{"formula": "RhRuTi2", "sg": "Fm-3m", "xc": "CHGNet 0.3.0 (machine-learned potential)", "volume [Å³ per atom]": 14.8}
{"formula": "In2Al2Cu2Fe", "sg": "F222", "xc": "PBEsol", "volume [Å³ per atom]": 15.7}
{"formula": "ordered Hf0.5Ti1.5Ge", "sg": "Fmm2", "xc": "MS-PBEl", "volume [Å³ per atom]": 16.9}
{"formula": "Fe", "sg": "P6/mmm", "xc": "PET-OMat-S (machine-learned potential)", "volume [Å³ per atom]": 10.7, "experiment": "Fe (Im-3m): volume = 11.64 Å³/atom (10 K, diffraction)"}
{"formula": "ScVO4", "sg": "P2/c", "xc": "r2SCAN+rVV10", "volume [Å³ per atom]": 10.1, "experiment": "ScVO4 (I41/amd): volume = 11.72 Å³/atom (diffraction)"}
{"formula": "Au2Cu13", "sg": "P-1", "xc": "r2SCAN", "volume [Å³ per atom]": 12.3}
{"formula": "zinc-blende beryllium monoxide", "xc": "PBEsol", "volume [Å³ per atom]": 6.9, "experiment": "BeO (P63mc): volume = 6.90 Å³/atom (diffraction)"}
{"formula": "Hf4Zr4MoW3Ir4", "sg": "P-43m", "xc": "PBEsol", "volume [Å³ per atom]": 17.3}
{"formula": "Sc2PBi", "sg": "P63/mmc", "xc": "PBEsol", "volume [Å³ per atom]": 21.7}
{"formula": "AlZnSrBa", "sg": "R3m", "xc": "r2SCAN", "volume [Å³ per atom]": 38.5}
{"formula": "Cu2Mg", "sg": "P63/mmc", "xc": "EAM (force field)", "volume [Å³ per atom]": 15.2, "experiment": "Cu2Mg (Fd-3m): volume = 14.42 Å³/atom (diffraction)"}
{"formula": "Ti4HfC2N3", "sg": "I4mm", "xc": "r2SCAN", "volume [Å³ per atom]": 10.3}
{"formula": "ordered BaS0.8Te0.2", "sg": "I4/m", "xc": "PBEsol", "volume [Å³ per atom]": 33.7}
{"formula": "IrCu3", "sg": "P63/mmc", "xc": "r2SCAN+D3(BJ)", "volume [Å³ per atom]": 12.0}
{"formula": "In2Al3P4As", "sg": "Imm2", "xc": "HSE06", "volume [Å³ per atom]": 22.8}
{"formula": "Ni2PtPdHf4Si4", "sg": "Pm", "xc": "HISS", "volume [Å³ per atom]": 17.1}
{"formula": "Mo2C", "sg": "I4/mcm", "xc": "PET-OMat-S (machine-learned potential)", "volume [Å³ per atom]": 11.8}
{"formula": "Al2SiSe", "sg": "I-42d", "xc": "LDA", "volume [Å³ per atom]": 22.9}
{"formula": "AuRhAg2", "sg": "Cmmm", "xc": "PBEsol", "volume [Å³ per atom]": 15.9}
{"formula": "hexagonal perovskite cesium trichlorovanadate(II)", "xc": "PBEsol", "remark": "not the ground state", "volume [Å³ per atom]": 25.8, "experiment": "volume = 27.28 Å³/atom (diffraction)"}
{"formula": "ordered Rb2Se0.5Te0.5", "sg": "R-3m", "xc": "r2SCAN", "volume [Å³ per atom]": 47.8}
{"formula": "ordered Cd0.2Zn0.8S0.6Te0.4", "sg": "Imm2", "xc": "r2SCAN", "volume [Å³ per atom]": 24.1}
{"formula": "GeSbTe3", "sg": "R3m", "xc": "rVV10", "volume [Å³ per atom]": 31.9}
{"formula": "CdPb2SSe2", "sg": "C2", "xc": "MS-PBEl", "volume [Å³ per atom]": 26.6}
{"formula": "CdSn2PbTe4", "sg": "Pmmm", "xc": "r2SCAN", "volume [Å³ per atom]": 31.8}
{"formula": "ZrBa6O8", "sg": "Fm-3m", "xc": "HSE06", "volume [Å³ per atom]": 20.7}
{"formula": "ordered LiHf0.5Zr1.5N3", "sg": "Cm", "xc": "PBEsol", "remark": "doubtful: it relaxed to a cell whose proportions differ from the given one's by over 8%", "volume [Å³ per atom]": 11.6}
{"formula": "GaRh2Ta", "sg": "P4/mmm", "xc": "PBEsol", "volume [Å³ per atom]": 14.4}
{"formula": "ordered In0.25Al0.75P0.5As0.5", "sg": "Cm", "xc": "GFN1-xTB (tight binding)", "volume [Å³ per atom]": 22.6}
{"formula": "FePdNi2B2", "sg": "Fmm2", "xc": "r2SCAN", "volume [Å³ per atom]": 9.6}
{"formula": "Cu6Pt", "sg": "R-3", "xc": "EAM (force field)", "volume [Å³ per atom]": 11.7}
{"formula": "Co4Ir", "sg": "I4/m", "xc": "PET-OMat-S (machine-learned potential)", "volume [Å³ per atom]": 11.7}